DFT results

| formula | symmetry | theory | atomic volume [A^3/atom] | experiment |
|---|---|---|---|---|
| Cs2Hg2ZnSnSb4 | P3m1 | HSE06 | 37.3 | - |
| ZnBe3Se4 | I-42m | r2SCAN | 18.5 | - |
| MoO2F2 | Cmcm, orthorhombic | r2SCAN | 13.3 | - |
| TaSi2P4 | R3m, rhombohedral | r²SCAN+D4 | 19.3 | - |
| SrIr2As2 | I4/mmm, tetragonal | r2SCAN | 20.2 | - |
| IrZn2 | I4/mmm, tetragonal | r2SCAN | 13.6 | - |
| Lu3ScO6 | Ia-3 | r2SCAN | 13.4 | - |
| CrB-type WB | - | r2SCAN | 10.3 | WB (I41/amd): volume 10.27 Å³/atom (diffraction) |